Computed values

Calculations on Pd2SrAs2 [Fmmm] with PET-OMAD-S (machine-learned potential) yield a shear modulus (Hill average) of 33.15 GPa, a Young's modulus (Hill average) of 88.04 GPa, a Poisson's ratio (Hill average) of 0.328, a longitudinal speed of sound in a polycrystal of 4.105 km/s, a transverse speed of sound in a polycrystal of 2.078 km/s and an elastic Debye temperature of 257.7 K. Experimentally, Pd2SrAs2 (ThCr2Si2-type, collapsed tetragonal, I4/mmm) has a Debye temperature of 298 K (single crystal, calorimetric, low-temperature heat capacity).